Within MACE-MPA-0 (machine-learned potential), ordered Ba0.5Ca0.5HfO3 in P4mm, #99 is found to have a V/N of 14.5 Å³ per atom.
Within PBE+D3(BJ), ordered NbW0.5Mo0.5S4 in Cm, #8 ((100)-plane biaxial strain: -1.2%) is found to have a V/N of 17.4 Å³ per atom.
Within GGA-PBEsol, Zr5Sn3Se in P63/mcm (-1.6% biaxial strain in the (0001) plane) is found to have a V/N of 20.6 Å³ per atom.
TaVCo4 in F-43m, #216 (-3.6% strain applied along the [001] axis) was studied in GGA-PBEsol (remark: doubtful), where its strain energy per atom equals 13.85 meV/atom.
CuInSnO4 in Pmc21 (at 5 GPa) was studied in GGA-PBEsol, where its V/N equals 11.5 Å³ per atom.
SnSiO4 in F-43m was studied in PBE+D3, where its theoretical minimum direct energy gap equals 2.697 eV.
Within SevenNet-l3i5 (machine-learned potential), face-centered cubic iridium is found to have a V/N of 14.6 Å³ per atom. Experiment gives it a volume of 14.15 Å³/atom (diffraction).
Within GGA-PBEsol, CrMoN2 in Pmm2, #25 is found to have a polycrystalline transverse sound velocity of 4.944 km s⁻¹ and a θ_D^el of 790.1 K.
YCu2GaO4 in P-3m1, #164 was studied in MACE-MPA-0 (machine-learned potential), where its formation energy equals -1.87 eV/atom.
InGaAlN3 in Cm, #8 was studied in GGA-PBE, where its V/N equals 12.7 Å³ per atom.
Within r2SCAN meta-GGA, V2MnCoBi2 in R3m, #160 is found to have a shear modulus (VRH average) of 36.71 GPa, a polycrystalline Young's modulus (Hill) of 101.6 GPa, a stiffness matrix element C11 of 190.1 GPa, a stiffness matrix element C12 of 117.4 GPa and a stiffness matrix element C13 of 124.6 GPa.
ordered Hf0.4Ti0.6N in Immm, #71 (+3% biaxial (010) strain at constant perpendicular cell length) was studied in GGA-PBEsol, where its mean nearest-neighbor separation equals 2.167 Å, its shortest center-to-vertex distance in the Hf coordination polyhedron equals 2.175 Å and its first-shell Hf bond distance (max.) equals 2.297 Å.
Ta2NbN3 in P-62m, #189 (shear strain of +3% between the [1-100] and [11-20] directions) was studied in PW91, where its DOS near E_F (about ±0.2 eV) equals 0.127 states/eV per atom.
ordered Hf0.5Ti0.5NbSi2 in Pmmm, #47 was studied in r2SCAN+rVV10, where its DOS near E_F (about ±0.2 eV) equals 0.473 states/eV per atom.
Co3Ni5Ge2Si2 in P3m1, #156 (in the Pt3Ni5Ge2Si2 lattice) was studied in GGA-PBEsol, where its mean nearest-neighbor separation equals 2.371 Å and its mean first-shell distance ⟨R⟩ for the Co site equals 2.644 Å.
Within DFT-LDA, Au in Fm-3m is found to have a V/N of 16.7 Å³ per atom. Measurements on it find a volume of 16.88 Å³/atom (293 K, diffraction).
TiSn3S4Se4 in P3m1 (-1.5% biaxial strain in the (0001) plane) was studied in PBE+D3(BJ), where its perpendicular strain ε_⊥ along the (0001) normal equals 1.102 %.
Within DFT-LDA, ordered Sn1.5Ge0.5SiN4 in Imm2, #44 is found to have a reciprocal of the direction-averaged inverse hole effective mass of 0.889 m_0.
Within SCAN, δ-H3AlO3 is found to have a theoretical energy band gap of 6.37 eV.
TiPN3 in Amm2, #38 was studied in AM05, where its shear modulus (VRH average) equals 65.72 GPa, its polycrystalline Young's modulus (Hill) equals 176.1 GPa, its Poisson's ratio (Voigt–Reuss–Hill average) equals 0.340, its longitudinal sound velocity v_l (polycrystalline) equals 9.264 km s⁻¹ and its polycrystalline transverse sound velocity equals 4.566 km s⁻¹.
Within DFT-LDA, NbV in Cmmm (+1.5% shear strain between [100] and [001]) is found to have a DOS near E_F (about ±0.2 eV) of 1.594 states/eV per atom and a Fermi-surface average of v_F of 4.031 10⁵ m/s.
Ti3NbCo8 in P-4m2, #115 (+2% strain applied along the [110] axis) was studied in GGA-PBEsol, where its V/N equals 11.9 Å³ per atom.
zinc-blende gallium monoarsenide in F-43m, #216 ((001)-plane biaxial strain: +1.5%) was studied in bond-order (force field), where its strain energy per atom equals 3.842 meV/atom and its direction-averaged in-plane stress σ_ip (positive for tension) equals 1.784 GPa.
Within DFT-LDA, Be12V in I4/mmm, #139 ((001)-plane biaxial strain: +1%) is found to have a magnetization M of 0.00 μ_B/atom.